AgCu2SbTe4 (I-42m), under biaxial strain of +1.5% in the (110) plane | r²SCAN+D3(BJ) | volume: 29 Å³/atom
TiNbPtAl5 (Pmm2) | AM05 | volume: 15 Å³/atom
Pb4Zn2S3Se3 (P3m1) | GGA-PBEsol | volume: 29 Å³/atom
CoRhPt4Al6 (I4/mmm) | BEEF-vdW | volume: 14 Å³/atom
NaCl2F (P4/mmm) | r²SCAN | volume: 20 Å³/atom
CaSn4 (I4/mmm) | PBEsol+D3 | volume: 29 Å³/atom
Mg4Rh3Ir (R-3m) | revTPSS | volume: 15 Å³/atom
barium zincate (BaZnO2) (Cmcm) | r²SCAN | volume: 15 Å³/atom; vs measured: BaZnO2 (P3121): volume 17.00 Å³/atom (diffraction)